ThCr2Si2-type LaPd2As2
functional: PET-OMAD-S (machine-learned potential)
remark: without LO-TO splitting
ω_max(Γ): 238 cm-1

SrAl2NbO6 [I-42m]
functional: SevenNet-0 (machine-learned potential)
remark: without LO-TO splitting
ω_max(Γ): 733 cm-1

Sc2TiS4Cl2 [I4/mmm]
functional: PET-OMat-S (machine-learned potential)
remark: without LO-TO splitting
ω_max(Γ): 375 cm-1

FeCoPt [C2/m]
functional: MACE-MPA-0 (machine-learned potential)
remark: without LO-TO splitting
ω_max(Γ): 223 cm-1

MgTa11Si8 [P4/m]
functional: PET-OMat-S (machine-learned potential)
remark: without LO-TO splitting
ω_max(Γ): 454 cm-1

wurtzite aluminium arsenide [P6_3mc]
functional: LDA
remark: without LO-TO splitting
ω_max(Γ): 363 cm-1
measured: AlAs (zinc blende, F-43m): highest zone-centre phonon = 363 cm⁻¹ (Raman)

WS2, sheet, +2% biaxial strain in its plane
functional: Stillinger-Weber (force field)
remark: without LO-TO splitting
ω_max(Γ): 487 cm-1

ZrTi3Si4 [Pmmm]
functional: PET-MAD-S 1.6 (machine-learned potential)
remark: without LO-TO splitting
ω_max(Γ): 386 cm-1

Ge7Si [P3m1]
functional: Tersoff (force field)
remark: without LO-TO splitting
ω_max(Γ): 424 cm-1

NaTl-type LiCd [Fd-3m]
functional: PBEsol
remark: without LO-TO splitting
ω_max(Γ): 334 cm-1

L10 PdZn [P4/mmm], uniaxial strain ∥ [001]: -1.6%
functional: PET-MAD-S 1.6 (machine-learned potential)
remark: without LO-TO splitting
ω_max(Γ): 199 cm-1

rutile (titanium(IV) oxide), -2% (001) biaxial strain
functional: PBEsol
remark: without LO-TO splitting
ω_max(Γ): 832 cm-1
measured: unstrained TiO2 (P42/mnm): highest zone-centre phonon = 828 cm⁻¹ (300 K, polarised Raman)

wurtzite zinc monoselenide, -1.2% (10-10) biaxial strain
functional: PBEsol+D3
remark: without LO-TO splitting
ω_max(Γ): 242 cm-1
measured: unstrained ZnSe (zinc blende, F-43m): highest zone-centre phonon = 205 cm⁻¹ (powder, 300 K, Raman scattering)

Pd3Ag3Sn2 [Pmm2]
functional: PBEsol
remark: without LO-TO splitting
ω_max(Γ): 188 cm-1

ScPb2TaO6 [Amm2], uniaxial strain ∥ [001]: -0.5%
functional: PBEsol
remark: without LO-TO splitting
ω_max(Γ): 740 cm-1
measured: unstrained ScPb2TaO6 (Fm-3m): highest zone-centre phonon = 823 cm⁻¹ (single crystal, Raman scattering)

wurtzite zinc monoxide
functional: PBE
remark: without LO-TO splitting
ω_max(Γ): 508 cm-1
measured: highest zone-centre phonon = 552 cm⁻¹ (the silent B1 mode, at 10 K, by inelastic neutron scattering, on a single crystal)

ZrNbCN [P4/mmm]
functional: r2SCAN
remark: without LO-TO splitting
ω_max(Γ): 577 cm-1

zincblende indium monophosphide [F-43m]
functional: PBEsol+D3(BJ)
remark: without LO-TO splitting
ω_max(Γ): 306 cm-1
measured: highest zone-centre phonon = 305 cm⁻¹ (zinc blende, single crystal, 300 K, Raman scattering)

BaIn2 [P4/nmm], uniaxial strain ∥ [110]: -1.5%
functional: PBEsol
remark: without LO-TO splitting
ω_max(Γ): 131 cm-1

hcp titanium
functional: GFN1-xTB (tight binding)
remark: without LO-TO splitting
ω_max(Γ): 307 cm-1

ZnSO4 (anhydrous zinc sulfate) [F-43m], pressurized to 6 GPa
functional: PBEsol
remark: without LO-TO splitting
ω_max(Γ): 1212 cm-1

wurtzite AlN [P63mc]
functional: PBEsol
remark: without LO-TO splitting
ω_max(Γ): 718 cm-1
measured: AlN (F-43m): highest zone-centre phonon = 646 cm⁻¹ (film, infrared spectroscopic ellipsometry)

hcp scandium
functional: r2SCAN
remark: without LO-TO splitting
ω_max(Γ): 236 cm-1
measured: highest zone-centre phonon = 230.5 cm⁻¹ (inelastic neutron scattering)

V2GeSn [R3m]
functional: PBE
remark: without LO-TO splitting
ω_max(Γ): 265 cm-1